Simulation summary

Compound	Space group	System	Method	Remark	Result	expt.
monoclinic BaIn₂Te₃Se	C2	-	MACE-MPA-0 (machine-learned potential)	-	shear modulus (Hill average) 10.37 GPa; Young's modulus (Hill average) 26.47 GPa; highest zone-centre vibration of the computed cell 197.6 cm⁻¹; energy of mixing from BaIn2Te4 and BaIn2Se4 in the I422 structure 12.01 meV/atom; Poisson's ratio (Hill average) 0.276; longitudinal speed of sound in a polycrystal 2.550 km/s	-
tetragonal SbVO₄	I4₁/amd	-	PBEsol	-	volume 13 Å³/atom	-
orthorhombic Mg₂GeO₄	Cmc2₁	at 5 GPa	HSE06	-	volume 9 Å³/atom	Mg2GeO4 (Fd-3m) at ambient pressure: volume = 10.01 Å³/atom (diffraction)
rhombohedral zinc rhodium fluoride ZnRhF₆	R3̄	-	PBEsol	without LO-TO splitting	top optical phonon 598 cm-1	-
rhombohedral magnesium mercury zinc sulfide MgHg₂ZnS₄	R3m	-	r2SCAN+rVV10	-	mean electron mass 0.12 m_e	-
tetragonal Cs₂SnCl₄IBr	I4mm	-	SCAN0	-	calculated band gap 3.6 eV	-
tetragonal intermetallic Hf₄CuGa	I422	-	MS2	-	density of states within about 0.2 eV of the Fermi level 0.994 states/eV per atom	-
tetragonal manganese beryllium zinc oxide MnBeZn₂O₄	I4̄2m	-2.4% uniaxial strain along [110], other dimensions held	r2SCAN	-	net moment 0.6 μB/atom	-
orthorhombic intermetallic Ti₆CdCu₂	Fmmm	-	r2SCAN	-	volume 16 Å³/atom	-
orthorhombic ordered In₀.₅Ga₀.₅P	Cmmm	-	N12	-	static permittivity 11	-
tetragonal lithium silver gallium telluride LiAgGa₂Te₄	I4̄	+2.4% uniaxial strain along [110]	r2SCAN	-	calculated band gap 1.4 eV	-
tetragonal cadmium mercury zinc sulfide CdHgZn₂S₄	P4̄2m	-	PET-OMAD-S (machine-learned potential)	without LO-TO splitting	top optical phonon 302 cm-1	-
tetragonal BaLuO₂Cl	P4mm	-	TASK	doubtful	hole mass (harmonic mean over directions) 2.026 m_e	-
monoclinic Rb₂BiSbO₄	C2	-3% uniaxial strain along [100]	r2SCAN+SOC	-	calculated band gap 2.3 eV	-
rhombohedral In₃Al₂Sb₂As₃	R3m	-1% uniaxial strain along [1-100]	r2SCAN	-	lattice constant a 4.303 Å; lattice constant c 53.24 Å; density 5.023 g/cm³; mean distance to the nearest neighbour 2.590 Å; shortest distance from Sb to its first shell of neighbours 2.648 Å; longest distance from Sb to its first shell of neighbours 2.833 Å	-
tetragonal strontium platinum aluminum silicide SrPtAl₂Si	I4mm	-	HSE06	doubtful: it includes the strain energy of another functional's geometry	energy of formation -0.8 eV/atom	-
rhombohedral TlGaSSe	R3m	-	MACE-MPA-0+D3(BJ) (machine-learned potential)	-	lowest optical phonon at the zone centre (negative if imaginary) 20.13 cm⁻¹	-
Ba2TiMnSe6	P-3m1	+0.75% biaxial strain in the (0001) plane	SevenNet-l3i5 (machine-learned potential)	not the ground state	energy relative to the unstrained cell 0.613 meV/atom; mean in-plane stress, positive in tension 0.493 GPa	-
tetragonal tantalum titanium aluminum boride TaTi₂AlB	P4/mmm	-	HSEsol	-	elastic constant C33 419.3 GPa; elastic constant C44 87.24 GPa; Poisson's ratio (Hill average) 0.225; longitudinal speed of sound in a polycrystal 6.844 km/s; transverse speed of sound in a polycrystal 4.076 km/s; elastic Debye temperature 542.7 K	-
tetragonal intermetallic TiNb₂Mn₃	P4/mmm	+1% uniaxial strain along [100], other dimensions held	r2SCAN	-	lowest optical phonon at the zone centre (negative if imaginary) 97.21 cm⁻¹	-
Co3N	P6322	+1.5% uniaxial strain along [0001]	MACE-MPA-0 (machine-learned potential)	without LO-TO splitting	top optical phonon 433 cm-1	-
rhombohedral intermetallic Sc₂Pd₃Pt	R3̄m	on the lattice of Sc2Co3Pt	r2SCAN	-	mean distance to the nearest neighbour 2.582 Å; mean distance from the Pd site to its 12 nearest neighbours 2.721 Å	-
cubic intermetallic LiTiIrSn	F4̄3m	-	LDA	-	bulk modulus 174 GPa	-
AuScS2	R-3m	-	PBEsol	-	hole mass (harmonic mean over directions) 0.387 m_e; shear modulus (Hill average) 17.49 GPa; Young's modulus (Hill average) 48.46 GPa; elastic constant C11 78.66 GPa; elastic constant C12 35.01 GPa	-